Simulation summary

r2SCAN meta-GGA predicts that AlGaS₃ (space group P1, #1) has a theoretical widest gap near the Fermi level of 1.564 eV and a theoretical gap between filled and empty levels of 1.564 eV.
HSE06 hybrid DFT gives a V_{O}× center (site 2 of 5) in gamma-PbGe₄O₉ (28-atom cell) a theoretical widest gap near the Fermi level of 3.492 eV and a theoretical gap between filled and empty levels of 3.492 eV.
Measurements on V2Ni3O8 (Cmce) find a band gap of 2.29 eV (Kagome staircase, single crystal, 300 K, optical absorption) and an ordered moment of 2.4 μB (single crystal, for Ni, 0.1 K, single-crystal neutron diffraction). HSEsol gives V₂Ni₃O₈ (space group Cmce, #64) a theoretical widest gap near the Fermi level of 3.478 eV, a theoretical gap between filled and empty levels of 3.478 eV and a largest spin moment on one atom of 1.712 μB.
HSE06 hybrid DFT predicts that a neutral Na interstitial in Na2LiIrCl6 (space group R3) (40-atom cell) has a theoretical widest gap near the Fermi level of 2.567 eV, a net spin moment of the cell of 1 μB and a largest spin moment on one atom of 0.223 μB.
HISS gives an As_{Ga}× center (site 2 of 3) in Ga₃In₄As₇ (space group P1, #1) (28-atom cell) a theoretical widest gap near the Fermi level of 0.239 eV and a theoretical gap between filled and empty levels of 0.239 eV.
r2SCAN meta-GGA gives a neutral Zr vacancy (8-fold site) in Zr3TiO8 (space group I-42m) (24-atom cell) a theoretical widest gap near the Fermi level of 2.335 eV and a theoretical gap between filled and empty levels of 0.021 eV.
HSE06 hybrid DFT predicts that a Sb_{Zn} center (site 4 of 5) in Zn₅Hg₂MgS₈ (space group P3m1, #156) (1 in 15) has a theoretical widest gap near the Fermi level of 0.884 eV, a theoretical gap between filled and empty levels of 0.783 eV, a net spin moment of the cell of 1 μB and a largest spin moment on one atom of 0.345 μB.
r2SCAN meta-GGA predicts that a Cd_{Tl} center (site 1 of 2) in Tl₂NaKBr₄ (space group P2/m, #10) (1 in 8) has a theoretical widest gap near the Fermi level of 1.325 eV and a theoretical gap between filled and empty levels of 0.865 eV.
r2SCAN meta-GGA predicts that FrNa2Cu3P2 (space group R-3m) has a theoretical widest gap near the Fermi level of 0.559 eV and a theoretical gap between filled and empty levels of 0.559 eV.
r²SCAN-L gives a V_{Ag}× center in AgLaSeTe (space group R-3m, #166) (32-atom cell) a theoretical widest gap near the Fermi level of 1.747 eV and a theoretical gap between filled and empty levels of 0.000 eV.
HSE06 hybrid DFT gives AcOBr (space group P4/nmm) a theoretical widest gap near the Fermi level of 5.349 eV and a theoretical gap between filled and empty levels of 5.349 eV.
SCAN+rVV10 gives a Cl_{Br}× center in a sheet of ZrBrCl (36-atom cell) a theoretical widest gap near the Fermi level of 1.163 eV and a theoretical gap between filled and empty levels of 1.163 eV.
DD-RSH-CAM predicts that Y₄N₂STe₂ (space group C2/m, #12) has a theoretical widest gap near the Fermi level of 1.755 eV and a theoretical gap between filled and empty levels of 1.755 eV.
As measured, undoped Mg2SiO4 (forsterite, Pnma) has a band gap of 8.7 eV (300 K, normal-incidence specular reflectance). HSE06 hybrid DFT predicts that a Sn_{Si} center in Mg₂SiO₄ (space group Cmc2₁, #36) (1 in 6) has a theoretical widest gap near the Fermi level of 6.013 eV and a theoretical gap between filled and empty levels of 6.013 eV.
HSE06 hybrid DFT predicts that ordered InP₀.₅As₀.₅ (space group Cm, #8) has a theoretical widest gap near the Fermi level of 0.851 eV and a theoretical gap between filled and empty levels of 0.851 eV.
DSH predicts that a Se_{O} center (3-fold site) in benitoite-type BaSi₄O₉ (1 in 18) has a theoretical widest gap near the Fermi level of 6.490 eV and a theoretical gap between filled and empty levels of 6.490 eV.